Formula  Space group  Case  Functional  Remark  Result  measured
Mg4TaNbN6  No. 5  -  PBEsol  -  mean atomic volume 12.2 A^3/atom  -
beta-SrBr2  -  -  r2SCAN  -  mass per unit volume 4.044 g/cm3; ⟨dNN⟩ 3.207 angstrom; unit cell dimension a 7.407 angstrom; mean bond length at the Br site for 4-fold coordination 3.207 angstrom  SrBr2 (P4/n): density 4.22 g/cm³ (288 to 298 K)
Ti2NbRh3  No. 123  -  r2SCAN  -  ρλ product along [001] 15.67 10⁻¹⁶ Ω m²  -
VMo3N4  No. 164  -  HSE06  -  incompressibility 387 GPa  -
RuIrO4  Cmmm  -  HSE06  -  computed energy gap 0.00 eV  -
FrOsF6  No. 166  -  HSE06  -  mean atomic volume 20.7 A^3/atom  -
hexagonal WSi2  P6222  -  PBEsol  -  mean atomic volume 13.3 A^3/atom  WSi2 (I4/mmm): volume 13.48 Å³/atom (diffraction)
V3Ni2  No. 139  uniaxial [001] strain of -1%  HSE06  -  computed energy gap 0.00 eV  -
Mo2Si  No. 140  applied [100]–[001] shear of +5.4%  PBEsol  -  density of states N(E) averaged over approximately EF ± 0.2 eV 0.799 states/eV per atom; strain energy Es 19.09 meV/atom; shear stress 7.929 GPa  -
PbTa2O6  No. 123  -  HSE06  -  mean atomic volume 13.8 A^3/atom  -
Zr2NbRuN4  No. 25  -  PBEsol  without LO-TO splitting  maximum zone-center phonon frequency (no LO-TO splitting) 706 cm-1  -
Co4P4Se3S  No. 146  -  r2SCAN  doubtful: two programs disagree under PBEsol  me* 3.78 m₀  -